PBEsol gives SrAl2ZrO6 in I-42m a m_e* of 1.26 m0. PBE gives RbAgS in I4/mmm a heat of formation of -0.70 eV atom⁻¹. PBE gives HfTiO4 (hafnium titanate) in Pc ((001) biaxial strain, ε_∥ = +1%, ε_⊥ = 0) (remark: doubtful) an orientationally averaged effective hole mass (harmonic average) of 2.759 m0. r2SCAN gives WCrAlC in P6_3mc a cell volume per atom of 12.1 Å^3/atom. AM05 predicts that SiGe in R-3m has a bulk elastic modulus of 80 GPa. PBEsol predicts that YScAlN3 in Amm2 (under 4 GPa) has a calculated direct band gap of 0.406 eV. PBE predicts that Zr3S4 in Cmmm has a cell volume per atom of 19.7 Å^3/atom. HSE06@PBE predicts that Cs2Ge2Br3I3 in Pmmm has a calculated energy gap of 1.12 eV. PBE predicts that V3Mn2CoC in Fd-3m has a lattice parameter a of 10.84 Å. revTPSS gives RuNi in R-3m a cell volume per atom of 12.0 Å^3/atom. PBE gives TiVO4 in Imm2 a heat of formation of -2.68 eV atom⁻¹. r2SCAN+D3(BJ) gives InGaAl2N4 in P-42m ((001) biaxial strain, ε_∥ = +1%, ε_⊥ = 0) a strain-induced change in total energy of 2.634 meV per atom and an avg. in-plane stress (+ = tension) of 4.064 GPa. PBE predicts that Cu3TaAs2I2 in Cmm2 (at 1.5 GPa) has a cell volume per atom of 24.8 Å^3/atom. r2SCAN gives YBa2Cu3O7 in Pmmm (-0.5% equibiaxial strain in (001)) a cell volume per atom of 13.1 Å^3/atom. Measurements on unstrained YBa2Cu3O7 (Pmmm) find a volume of 13.28 Å³/atom (diffraction). PBE+D3(BJ) gives IrTe2 in P-3m1 a cell volume per atom of 23.7 Å^3/atom. When IrTe2 (C2) is measured, the volume is 23.77 Å³/atom (100 K, diffraction). AM05 predicts that LiBSe2 in Cm (under 5 GPa) has a cell volume per atom of 16.9 Å^3/atom.